DFT (PBEsol) gives cobalt platinum nickel germanide (Co2PtNiGe8) (No. 12) (under biaxial strain of +0.8% in the (001) plane) a density of states within about 0.4 eV of the Fermi energy of 0.340 states/eV per atom, a strain-induced change in total energy of 1.017 meV atom⁻¹ and a mean biaxial stress (tension positive) of 1.362 GPa.

DFT (PBE) predicts that Mg2SnGeO6 (No. 146) (under biaxial strain of +2% in the (11-20) plane, other dimensions fixed) has an electron effective mass of 0.30 m0.

DFT-LDA predicts that an atomically thin sheet of ordered GeS0.5Se0.5 (+1.2% in-plane biaxial strain) has an ionisation energy of 4.68 eV.

MACE-MPA-0 (machine-learned potential) predicts that ordered Hg0.5Zn0.5S (No. 156) (at p = 2 GPa) (remark: without LO-TO splitting) has a highest Γ-point phonon frequency of 317 cm⁻¹.

DFT (PBEsol) gives intermetallic ZrCo2 (No. 227) a density of states within about 0.2 eV of the Fermi energy of 1.238 states/eV per atom.

DFT-LDA predicts that gallium aluminum nitride (GaAl2N3) (No. 186) has an enthalpy of formation of -1.43 eV atom⁻¹.

PET-OMat-S (machine-learned potential) gives tantalum zirconium carbide (TaZrC) (No. 156) a G_VRH of 72.37 GPa, a Young's modulus (Voigt–Reuss–Hill average) of 189.6 GPa, a single-crystal elastic constant C11 of 327.6 GPa, a single-crystal elastic constant C12 of 82.11 GPa, a single-crystal elastic constant C13 of 87.53 GPa and a single-crystal elastic constant C33 of 329.2 GPa.

DFT (PBEsol) predicts that InGaPSb (No. 160) ([11-20] axis strained uniaxially by +3%) has an a of 4.201 angstrom, a c lattice constant of 21.03 angstrom, a theoretical density of 5.118 g/cm3, an avg. NN distance r_NN of 2.543 angstrom, a shortest Ga nearest-neighbour distance of 2.494 angstrom and a maximum first-shell Ga–neighbour separation r_max of 2.649 angstrom.

DFT (PBEsol) predicts that CuAl3 (Pm-3m) has a K_0 of 101 GPa.

PW91 predicts that wurtzite AgBr has a calculated E_g of 1.11 eV. In experiments on AgBr (Fm-3m), the band gap is 2.5 eV (powder, UV-vis diffuse reflectance).

DFT (PBE) predicts that molybdenum iron nitride (Mo3Fe3N) (No. 227) ([110] axis strained uniaxially by -3%) (remark: not the ground state; doubtful: the cells may be in different spin or electronic states, so their differences needn't come from the stated change) has a net magnetization of 0.06 μB/atom.

PBE+U gives Co2VAsO7 (No. 8) a highest spin magnetic moment among all atomic sites of 2.730 Bohr magnetons.

WC predicts that Mg3BiPAs2 (No. 187) has a calculated E_g of 0.00 eV.

HSE06@PBE predicts that ordered Mg0.2Zn0.8O (No. 156) (P3m1-type order, 20% pairs of dissimilar atoms) has a calculated lowest direct bandgap of 2.765 eV. In the lab, Mg0.2Zn0.8O (alloy, Fm-3m) shows a smallest direct gap of 4.73 eV (film, abstract says band gap).

r2SCAN+rVV10 predicts that ordered NiGe0.25Si0.75 (No. 6) (under biaxial strain of -3% in the (001) plane) has a density of states within about 0.2 eV of the Fermi energy of 0.287 states/eV per atom.

DFT (PBEsol) predicts that EuH2 (Fm-3m) has an a of 5.473 angstrom, a theoretical density of 6.240 g/cm3 and an avg. NN distance r_NN of 2.370 angstrom.

GFN1-xTB (tight binding) predicts that ZnCdGa4O8 (F-43m) (-3% biaxial strain in the (001) plane) has a strain-induced change in total energy of 6.476 meV atom⁻¹ and a mean biaxial stress (tension positive) of -3.045 GPa.

rSCAN gives intermetallic MnFeCo2Ni4 (No. 25) a net magnetization of 1.54 μB/atom.

DFT-LDA predicts that tantalum tungsten carbide (Ta3W2C5) (No. 166) has a density of states within about 0.2 eV of the Fermi energy of 0.323 states/eV per atom.

DFT (PBE) predicts that an atomically thin sheet of indium iodide (InI) has an electron affinity of 2.75 eV.

DFT (PBE) gives platinum cobalt silicide (PtCoSi) (No. 156) a net magnetization of 0.16 μB/atom.

MACE-MPA-0 (machine-learned potential) predicts that platinum cobalt nickel boride (PtCo2NiB4) (No. 6) has an average volume per atom of 8.7 Å³ per atom.

r2SCAN meta-GGA predicts that titanium silicide (TiSi) (No. 65) has a K_0 of 138 GPa.

DFT (PBE) gives 4H-SiC (P63mc) (+1.2% biaxial strain in the (0001) plane) a calculated E_g of 2.22 eV. Experimentally, unstrained SiC (4H polytype, P63mc) has a band gap of 3.26 eV.

rVV10 gives titanium aluminum nitride (TiAl3N4) (No. 215) (remark: doubtful) a near-E_F spin polarization of 64.78 %.

r2SCAN meta-GGA predicts that lithium bismuth niobium oxide (Li2BiNbO6) (No. 148) (remark: doubtful: it includes the strain energy of another functional's geometry) has an enthalpy of formation of -2.01 eV atom⁻¹.

SevenNet-l3i5 (machine-learned potential) gives ordered Cd0.2Hg0.8Se (No. 44) (remark: without LO-TO splitting) a highest Γ-point phonon frequency of 172 cm⁻¹.

DFT (PBE) predicts that 4H-BaRuO3 has an average volume per atom of 14.1 Å³ per atom. Measurements on BaRuO3 (R-3m) find a volume of 13.78 Å³/atom (diffraction).

WC predicts that Zr4Sn2CN (P-3m1) has a density of states within about 0.2 eV of the Fermi energy of 0.407 states/eV per atom.

DFT (PBEsol) predicts that Ga3Al3P5As (No. 156) (under biaxial strain of +1% in the (0001) plane, other dimensions fixed) has an avg. NN distance r_NN of 2.385 angstrom, a shortest Al nearest-neighbour distance of 2.382 angstrom and a maximum first-shell Al–neighbour separation r_max of 2.424 angstrom.

r2SCAN meta-GGA gives calcium lutetium vanadium oxide (CaLuVO4) (No. 39) a highest spin magnetic moment among all atomic sites of 1.800 Bohr magnetons.

r2SCAN meta-GGA predicts that MnNiSiO4 (Pnma) has a calculated lowest unoccupied minus highest occupied band energy on the Brillouin-zone sampling grid (can exceed the band gap, 0 if smaller than 0.1 eV) of 1.85 eV.